Q: What does PET-OMat-S (machine-learned potential) give for Ba$_{2}$STe (space group R3m)?
A: The cell volume per atom is 38.8 Å³/atom.

Task: estimate the BEEF-vdW result for SrNiAlGe$_{2}$ (space group I4mm).
Answer: cell volume per atom 19.8 Å³/atom

Task: estimate the optB88-vdW result for chalcopyrite zinc tin nitride (space group I$\bar{4}$2d).
Answer: cell volume per atom 14.1 Å³/atom

Q: What does r2SCAN give for MgCu$_{2}$GeSe$_{4}$ (space group I$\bar{4}$2m) (-3% [001] uniaxial strain)?
A: The cell volume per atom is 22.4 Å³/atom.

Experiment gives AgLa (Pm-3m) a volume of 26.58 Å³/atom (diffraction).
Task: estimate the HSE03 result for AgLa (space group Pm$\bar{3}$m).
Answer: cell volume per atom 28.3 Å³/atom

Q: What does HSE06 give for Ta$_{5}$VCN$_{5}$ (space group P3m1)?
A: The cell volume per atom is 10.4 Å³/atom.

Q: What does r2SCAN give for RbAgC$_{2}$ (space group P4/mmm)?
A: The cell volume per atom is 26.8 Å³/atom.

Q: What does LDA give for MgHg$_{2}$S$_{3}$ (space group Immm)?
A: The cell volume per atom is 19.1 Å³/atom.

Q: What does r2SCAN+rVV10 give for MnHgS$_{2}$ (space group Pmc2$_{1}$) (remark: not the ground state)?
A: The cell volume per atom is 23.6 Å³/atom.

Task: estimate the HSE06 result for RbGaGe (space group P63/mmc).
Answer: cell volume per atom 30.6 Å³/atom

Q: What does LDA give for B19 MoPt?
A: The cell volume per atom is 14.7 Å³/atom.

When OsO4 (C2) at ambient pressure is measured, the volume is 16.43 Å³/atom (diffraction).
Task: estimate the r2SCAN+rVV10+SOC result for osmium tetroxide (OsO$_{4}$) (space group I$\bar{4}$2m) (at 2 GPa).
Answer: cell volume per atom 13.7 Å³/atom

Task: estimate the HSE06 result for NaLaSn$_{2}$O$_{6}$ (space group R3).
Answer: cell volume per atom 12.8 Å³/atom

Experimentally, unstrained TeO2 (P41212) has a volume of 14.66 Å³/atom (diffraction).
Task: estimate the PET-OMAD-S+D3(BJ) (machine-learned potential) result for TeO2 (space group C2) (+3% biaxial strain in the (100) plane) (remark: doubtful: it relaxed to a cell whose proportions differ from the given one's by over 8%).
Answer: cell volume per atom 14.8 Å³/atom

Q: What does LDA give for HfTa2C3 (space group P-3m1)?
A: The cell volume per atom is 13.0 Å³/atom.

Q: What does LDA give for Zn$_{4}$SSe$_{2}$Te (space group R3m)?
A: The cell volume per atom is 22.0 Å³/atom.